DFT results

r²SCAN predicts that GaMg2Y (Cmcm, #63) has a volume per atom of 24.3 Å³/atom.

r²SCAN+rVV10 predicts that MgHfF6 (Fm-3m) has a volume per atom of 15.6 Å³/atom.

r²SCAN gives IrY2LuLa6 (Cmcm, #63) a volume per atom of 34.3 Å³/atom.

r²SCAN+D3 predicts that zirconium diiodide (C2/m, #12) has a volume per atom of 31.7 Å³/atom. Experiment gives ZrI2 (P21/m) a volume of 31.61 Å³/atom (diffraction).

r²SCAN+rVV10 gives PdAg2Br6 (P-31c, #163) a volume per atom of 26.0 Å³/atom.

r²SCAN+rVV10 gives WV2I12 (P-31m, #162) a volume per atom of 35.6 Å³/atom.

GGA-PBE predicts that AgBi3S5 (C2/m) has a volume per atom of 25.7 Å³/atom. In the lab, it shows a volume of 24.56 Å³/atom (293 K, diffraction).

GGA-PBE predicts that LuLiSi2O6 (C2/c, #15) has a volume per atom of 12.1 Å³/atom.